DFT results

| Crystal | Symmetry | Case | Functional | Remark | Result | observed |
|---|---|---|---|---|---|---|
| Pt2Ni2GeSi3 | P4mm | biaxially strained by -2% in the (001) plane | AM05 | - | mean density of states in a window of roughly ±0.4 eV centred on EF 0.297 states/eV per atom | - |
| ordered Sc0.5In0.5N | P2/m | neutral Sc antisite on the In site (Sc_In) (site 2 of 2), periodic cell with 24 atoms | hybrid DFT (HSE06) | - | calculated widest DOS gap near the Fermi level EF 2.420 eV; calculated HOMO-LUMO gap 2.420 eV | - |
| InAlAsSb | R3m | - | HSEsol | - | calculated E_gap 0.74 eV | - |
| WSSe | P-3m1 | two-dimensional (2D) nanosheet, thickness of 5 layers | PBE0@PBE | doubtful | valence band maximum below the vacuum level 4.98 eV | - |
| LiAuCuIn | F-43m | - | DFT-PBEsol | - | lattice constant a 6.238 Å; density 10.46 g/cm^3; nearest-neighbor distance averaged over all atoms 2.701 Å; closest atom–atom distance 2.701 Å | - |
| Sr4BiSb | I4mm | - | DFT (LDA) | - | V/N 35.6 Å³ per atom | - |
| ordered Ge0.5Si0.5O2 | P321 | - | DFT-PBEsol | doubtful: it includes the strain energy of another functional's geometry | formation enthalpy -2.17 eV per atom | - |
| ordered Mg0.5Zn0.5O | R-3m | F incorporated on the O sublattice (F_O), on 1 of 14 sublattice sites | DFT-PBEsol | - | lattice constant a 3.034 Å; c 14.79 Å; avg. dopant–NN distance (6 neighbors) 2.258 Å; change in average atomic volume 3.120 % | - |
| MgSnSTe | R3m | (11-20) surface, 6.1 Å film | DFT-PBE | - | valence band maximum below the vacuum level 4.79 eV | - |
| AgCuF4 | P21/c | (001)-oriented surface, t_film = 10.6 Å | DFT (LDA) | - | surface energy 0.29 J m⁻² | - |
| ordered HfTe0.5Se1.5 | P-3m1 | Nb incorporated on the Hf sublattice (Nb_Hf) (next to 4 Se and 2 Te), 8.33% Nb substitution | r2SCAN+D3(BJ) | doubtful | mean density of states in a window of roughly ±0.4 eV centred on EF 0.176 states/eV per atom | - |
| Cd3HgTe4 | P-43m | - | DFT-PBEsol | - | density 6.343 g/cm^3; nearest-neighbor distance averaged over all atoms 2.813 Å; lattice constant a 6.499 Å; avg. distance from Cd to its 4 NNs 2.811 Å; avg. distance from Hg to its 4 NNs 2.821 Å | - |
| Sn2S2SeTe | P3m1 | Bi incorporated on the Te sublattice (Bi_Te), -2% biaxial strain in the (0001) plane (indexed on the ordered cell), 1 in 4 | PBE+D3(BJ) | - | mean density of states in a window of roughly ±0.4 eV centred on EF 0.296 states/eV per atom | - |
| MgGeO3 | P1 | neutral Mg vacancy (V_Mg) (6-fold site), pure-element reservoirs, 30-atom supercell | SevenNet-0 (machine-learned potential) | - | defect formation enthalpy ΔHf 7.11 eV | - |
| CoAgAl2 | P4/mmm | neutral Al antisite on the Co site (Al_Co), (001) biaxial strain ε = -2.4% (indexed on the ordered crystal's axes), 32 atoms per cell | revPBE | doubtful | net μ_spin per cell 1.426 Bohr magnetons | - |
| Pb2SeTe | Pmc21 | (010) surface, 15.0 Å film | DFT-PBE | doubtful: it includes the strain energy of another functional's geometry | surface energy 0.24 J m⁻² | - |
| ZrSiS | P4/nmm | (100)-oriented surface, t_film = 7.0 Å | PET-OMAD-S (machine-learned potential) | - | surface energy 1.70 J m⁻² | - |
| tetragonal SrTiO3 | I4/mcm | (100)-oriented surface, t_film = 5.6 Å | HSE03 | - | electron affinity (EA) 1.90 eV | SrTiO3 (Pm-3m): electron affinity 3.9 eV |
| Be5Au | F-43m | - | DFT-PBEsol | - | mean density of states in a window of roughly ±0.4 eV centred on EF 0.151 states/eV per atom | - |
| Sr2NF | R-3m | (11-20)-oriented surface, t_film = 3.8 Å | PBE+D3(BJ) | - | calculated E_gap 0.57 eV | - |
| YInO3 | Pm | - | SevenNet-0 (machine-learned potential) | - | V/N 13.4 Å³ per atom | YInO3 (P63cm): volume 13.86 Å³/atom (diffraction) |
| Hf3SSe5 | R3 | two-dimensional (2D) nanosheet, 1-layer slab | r2SCAN+D3(BJ) | - | hole effective mass mh* harmonically averaged over directions 0.210 m₀ | - |
| Pb2CGe | R3m | (11-20) surface, 6.6 Å film | DFT-PBEsol | - | nearest-neighbor distance averaged over all atoms 2.251 Å; vertical distance between the film's topmost and bottommost nuclei 5.111 Å; closest atom–atom distance 1.884 Å | - |
| bixbyite Ga2O3 | - | H incorporated on the O sublattice (H_O), on 1 of 24 sublattice sites | PBE+D3 | - | calculated widest DOS gap near the Fermi level EF 2.667 eV; calculated HOMO-LUMO gap 0.000 eV | undoped Ga2O3 (β, monoclinic): band gap 4.6 eV (direct, approximate) |